Calculated properties

formula	space group	system	observed	functional	remark	result
Pt3 W2	I4/mmm	-	-	PBEsol+SOC	-	DOS within ~0.2 eV of E_F 0.751 states/eV per atom
LuSeO3F	P21/m	-	-	HSE06	-	mean atomic volume 16.2 Å^3/atom
Cd5 Se4 Te2 Zn1	P3m1	-	-	Stillinger-Weber (force field)	-	polycrystalline shear modulus in the Voigt-Reuss-Hill approximation 24.37 GPa; VRH Young's modulus 62.89 GPa; stiffness matrix element C11 84.81 GPa; stiffness matrix element C12 34.42 GPa; stiffness matrix element C13 30.91 GPa; stiffness matrix element C33 87.74 GPa
ordered In0.6Ga0.2Al0.2N	R3m	-1.5% (10-10) biaxial strain	-	B3LYP	-	calculated band gap E_g 1.64 eV
Ag1 Na2 Rb1 S2	Pnnm	-	-	PBE0+SOC	-	calculated band gap E_g 3.77 eV
ordered Ga0.6Al0.4Sb	Imm2	-	-	PBEsol	-	mean atomic volume 28.8 Å^3/atom
Ge1 Li2 O3	Cmc21	constrained to the Li2SiO3 lattice	unstrained Ge1 Li2 O3 (Cmc21): optical gap 6.0 eV	DSH	-	calculated smallest valence-to-conduction band gap at the same k-point 7.857 eV
Be1 N1 Na1	P63/mmc	-	-	AK13	-	effective mass of electrons 0.42 m₀
KNaZn2Sb2	P-3m1	-	-	SOGGA	-	formation energy from the elements -0.27 eV/atom
Br1 Ce1 O1	P4/nmm	-	-	PBEsol+U	doubtful: the run may have ended in a false, metastable or unconverged electronic or spin state; without LO-TO splitting	highest-frequency Γ mode without LO–TO splitting 422 1/cm
Br1 H4 I1 Na2 O2	Pmm2	-	-	DD-PBE0	-	calculated band gap E_g 6.45 eV
Ag1 Ir2 Zn4	Cmmm	-	-	r2SCAN	-	formation energy from the elements -0.23 eV/atom
Cu2ZnGeTe4	I-4	-0.5% biaxial strain in the (001) plane	-	r2SCAN+D3(BJ)-ATM+SOC	-	mean atomic volume 26.7 Å^3/atom
Cr2 Mn1 Ta1	F-43m	-	-	N12	-	softest optical mode frequency at q = 0 (negative if unstable) 234.7 1/cm
Cu1 Hf1 Ir1 Sc1	F-43m	-	-	rSCAN	-	DOS within ~0.2 eV of E_F 0.633 states/eV per atom; average Fermi velocity 4.211 10⁵ m/s
Ge1 Se6 Sn2	C2/m	-	-	r2SCAN+rVV10	-	density ρ 5.710 g/cm^3; average nearest-neighbor distance 2.633 Å; lattice constant a 14.05 Å; unit cell dimension b 3.752 Å; cell parameter along the c axis 9.012 Å; angle β between the conventional lattice vectors a and c 106.3 degrees